Computed values

Crystal & Symmetry & Functional & Result & measured \\
\hline
chromous orthosilicate & Fddd & B3LYP & lattice constant a 5.703 Å; lattice constant b 10.274 Å; cell parameter along the c axis 11.166 Å & a = 5.701, b = 9.585, c = 11.165 Å (diffraction, on the paper's own axes) \\
alpha-disodium tetraborate & - & optB86b-vdW & lattice constant a 6.533 Å; lattice constant b 8.588 Å; cell parameter along the c axis 10.483 Å; lattice angle α 93.41 °; lattice angle β 94.89 °; interaxial angle gamma 90.61 ° & - \\